Calculated properties

| Crystal | Symmetry | Case | measured | Method | Result |
|---|---|---|---|---|---|
| orthorhombic TiVO₄ | Cmmm | u: 4.0, double counting: following, kelvin: 600 | - | PBEsol+DMFT at 600 K with U = 4 eV | relative DMFT spectral weight of the magnetic ions at the poorer gap edge (taken as 0 for no gap or a gap set by a wide band) 0.0 % |
| monoclinic C₃H₃S₂I | P2₁/m | - | - | r2SCAN+D4 | calculated density 2.48 g/cm³; E_compound − E_competing phases 152 meV per atom |
| tetragonal ScPt₃B | P4mm | - | - | DFT-r2SCAN | calculated density 14.18 g/cm³; E_coh per atom 6.35 eV per atom; DOS at the Fermi level 0.22 per eV per atom |
| orthorhombic arsenic(III) iodide | Pnma | - | AsI3 (D0_5, trigonal, R-3): formation enthalpy = -58.2 kJ/mol (298 K) | r2SCAN+rVV10 | ΔE_f -0.17 eV per atom |
| hexagonal lithia | P6₃mc | - | Li2O (Fm-3m): volume = 8.22 Å³/atom (diffraction) | DFT-r2SCAN | volume per atom 8.0 A^3/atom |
| rhombohedral Cs₂NaAu₃Bi₂ | R3m | - | - | r2SCAN+rVV10 | calculated density 8.14 g/cm³; E_coh per atom 2.76 eV per atom |
| monoclinic Co₂Mn₃F₁₀ | C2/m | - | - | PBE+U | ΔE_f -2.74 eV per atom |
| K2Mn(BO3)2 | R-3m | - | - | DFT-HSE06 | computed E_gap 2.25 eV |
| monoclinic Na₂V₃O₆ | Cm | - | - | DFT-r2SCAN | volume per atom 11.2 A^3/atom |
| hexagonal PaIr₂Ga | P6₃/mmc | - | - | DFT-PBEsol | PBEsol orientation-averaged coefficient of linear thermal expansion α at room temperature in the full quasiharmonic approximation 9.2 ×10⁻⁶ K⁻¹; proportion of the positive thermal expansion contribution cancelled by negative-Grüneisen phonons at room temperature in PBEsol 0.0 % |
| RbBi2CuTe4 | Cmcm | - | - | r2SCAN+rVV10 | bulk modulus B 34 GPa |
| AlSi2O5F | P1 | - | - | DFT-r2SCAN | ε_∞ (r2SCAN) 2.33 |
| rhombohedral MnHPO₃ | R-3 | - | - | r2SCAN+U | computed lowest direct bandgap 4.76 eV |
| tetragonal LaMn₂Al₂B | P4/mmm | - | - | DFT-PBE | ΔE_f -0.33 eV per atom |
| tetragonal NaRuAs | P4/nmm | - | - | DFT-r2SCAN | calculated density 5.79 g/cm³; E_compound − E_competing phases -69 meV per atom; E_coh per atom 3.91 eV per atom; DOS at the Fermi level 0.26 per eV per atom |
| hexagonal Lu₂N₂(CN₂)₃ | P6/mmm | - | - | DFT-HSE06 | computed E_gap 4.12 eV |
| tetragonal EuPt₂H₆ | P4/mmm | - | - | DFT-r2SCAN | calculated density 9.57 g/cm³; E_coh per atom 3.44 eV per atom; DOS at the Fermi level 0.27 per eV per atom |
| orthorhombic NaAgTe | Pnma | - | - | DFT-HSE06 | computed lowest direct bandgap 1.20 eV |
| tetragonal germanium(IV) sulfide | I-42d | - | GeS2 (phase not stated): density = 2.9 g/cm³ | HSEsol | computed lowest direct bandgap 3.88 eV; calculated density 3.24 g/cm³; E_compound − E_competing phases 13 meV per atom |
| orthorhombic YPtGa | Pnma | - | - | DFT-r2SCAN | G 33 GPa; Young modulus 92 GPa |
| monoclinic ferrous fluoride | C2/m | - | FeF2 (rutile, P42/mnm): density = 4.28 g/cm³ | r2SCAN+U | calculated density 4.06 g/cm³ |
| trigonal Eu₂NBr₂ | P-3m1 | - | - | DFT-PBE | computed E_gap 0.00 eV |
| hexagonal GdNiSi | P-6m2 | - | - | DFT-r2SCAN | calculated density 7.27 g/cm³; E_compound − E_competing phases 25 meV per atom; E_coh per atom 5.20 eV per atom; DOS at the Fermi level 0.81 per eV per atom |
| hexagonal GST-147 | - | - | - | r2SCAN+rVV10 | net spin moment 0.00 Bohr magnetons per atom |
| rock-salt silver(I) fluoride | - | - | volume = 14.89 Å³/atom (diffraction) | DFT-r2SCAN | volume per atom 14.9 A^3/atom |
| cubic thallium(I) tungstate | Fd-3m | - | - | DFT-HSE06 | computed lowest direct bandgap 2.62 eV |
| Sr2NdZn6 | Imma | - | - | DFT-r2SCAN | volume per atom 23.4 A^3/atom |
| berlinite (aluminium phosphate) | P3₁21 | - | - | at 0 K, r2SCAN | largest clamped electro-optic coefficient 0.29 pm/V; max. n³r^S 1.0 pm/V; maximum clamped n³r/ε (ε along the applied field) 0.23 pm/V |
| orthorhombic Sr₃Ga₂P₄ | Pnnm | - | - | DFT-HSE06 | net spin moment 0.00 Bohr magnetons per atom |
| MnP-type ruthenium monophosphide | - | - | - | DFT-HSE06 | ΔE_f -0.80 eV per atom |
| Na2Li2NiSb2O8 | C2/m | - | - | a learned potential, on a structure that the potential relaxed and DFT didn't | equilibrium volume V_0 from ML force field relaxation only (no DFT relaxation) 11.34 A^3/atom; formation energy from a machine-learning potential on its own relaxed structure without DFT relaxation -1.842 eV per atom; ΔE_MLIP vs. competing phases (MLIP-relaxed, not DFT-relaxed) 66 meV per atom |
| orthorhombic Cr₂TiAsO₈ | Imm2 | - | - | DFT-r2SCAN | volume per atom 9.7 A^3/atom |